When LaBi2 [I4/mmm] is calculated with r2SCAN+rVV10, the total magnetic moment per atom is 0.0 μB/atom.

We ran r2SCAN+U on MoVF6 [Imma, orthorhombic] and found that its largest local moment is 1.76 μB, its volume magnetization μ_0M is 0.38 T and its FM stabilisation energy against the most favourable competing order is 1 meV per magnetic atom.

We ran DFT (PBE) on MoKO3 [Pm-3m, cubic] and found that its modulus of rigidity is 118 GPa and its Young's modulus is 293 GPa.

When CaRbCsSi4 [P21/m, monoclinic] is calculated with DFT (r2SCAN), the total magnetic moment per atom is 0.0 μB/atom.

When AlFeTi [Cmcm, orthorhombic] is calculated with DFT (PBE), the total magnetic moment per atom is 0.3 μB/atom.

We ran PBEsol+DMFT at 600 K, paramagnetic on LiNiO2 [P21/c] (double counting: following, kelvin: 600) and found that its DMFT-calculated electronic gap of the paramagnet is 0.4 eV, its DMFT long-time local moment along one axis in the paramagnetic state, maximum over sites is 1.0 μB and its largest instantaneous local magnetic moment along one axis from DMFT is 1.34 μB. As measured, LiNiO2 (R-3m) has a band gap of 0.4 eV (powder).

We ran DFT (r2SCAN) on OsNiSi [P-62m, hexagonal] and found that its density is 12.85 g/cm³, its E_hull (compound itself excluded from the hull) is 44 meV/atom, its atomisation energy per atom is 6.16 eV atom⁻¹ and its D(E_F) is 0.66 per eV per atom.

We ran r2SCAN+rVV10 on Pb3(CO3)2(OH)2 [C2, monoclinic] and found that its density is 7.05 g/cm³, its E_hull (compound itself excluded from the hull) is -16 meV/atom and its atomisation energy per atom is 4.91 eV atom⁻¹.

When C8H7ONS [Pc] is calculated with r2SCAN+D4, the density is 1.47 g/cm³ and the E_hull (compound itself excluded from the hull) is 216 meV/atom.

When CuFe2Mn2 [P4/mmm, tetragonal] is calculated with DFT (r2SCAN), the density is 7.48 g/cm³, the atomisation energy per atom is 3.92 eV atom⁻¹ and the D(E_F) is 0.59 per eV per atom.

When K2Se (potassium selenide) [P42/mnm, tetragonal] is calculated with hybrid DFT (HSE06), the computed smallest direct gap is 2.30 eV.

When Al2NiYLi2 [Cmcm, orthorhombic] is calculated with DFT (PBE), the density is 3.13 g/cm³, the E_hull (compound itself excluded from the hull) is 86 meV/atom, the atomisation energy per atom is 3.52 eV atom⁻¹ and the D(E_F) is 0.62 per eV per atom.